Computed values

[r²SCAN+rVV10] 3R-WS2 (R3m), sheet, 3 layers (remark: doubtful): valence band maximum below the vacuum level = 5.43 eV [observed: WS2 (R3m): ionisation energy 5.74 eV (film, 1 layer)]
[r²SCAN+D4] Cs2Zn2STe2 (C2/m), (110) surface, 8.2 Å film: valence band maximum below the vacuum level = 3.98 eV
[N12-SX] (010) Sr₂HfTe₄ surface (Pbam), 6.6 Å slab: valence band maximum below the vacuum level = 4.60 eV
[HSEsol] (112̄0) GaSiO₃ surface (P3̄1m), 9.4 Å slab: valence band maximum below the vacuum level = 8.23 eV
[DFT-r2SCAN] titanium trisulphide (TiS₃), sheet: valence band maximum below the vacuum level = 5.57 eV
[DFT-HSE06] (010) Sn₅S₆ surface (C2/m), 16.9 Å slab: valence band maximum below the vacuum level = 5.21 eV
[r²SCAN+D3(BJ)] Ca2PbI6 (P-31m), sheet, 3 layers: valence band maximum below the vacuum level = 6.62 eV
[DFT-HSE06] (010) CdHg₄SSe₄ surface (Imm2), 4.3 Å slab: valence band maximum below the vacuum level = 5.92 eV